Computed values

ordered Cd0.5Zn0.5Te in P3m1 was studied in PBEsol+D3 (remark: without LO-TO splitting), where its ω_max(Γ) equals 192 1/cm. A freestanding sheet of tungsten telluride (WTe2) (biaxial strain ε∥ = +1%) was studied in Stillinger-Weber (force field) (remark: without LO-TO splitting), where its ω_max(Γ) equals 264 1/cm. In the lab, Ge (Fd-3m) shows a volume of 22.64 Å³/atom (298 K, diffraction). germanium-II was studied in r2SCAN, where its volume per atom equals 19 A^3/atom. GaB3P4 in P-43m (P-42m order) was studied in GFN1-xTB (tight binding), where its energy relative to the P-43m ordering equals 0.000 meV/atom.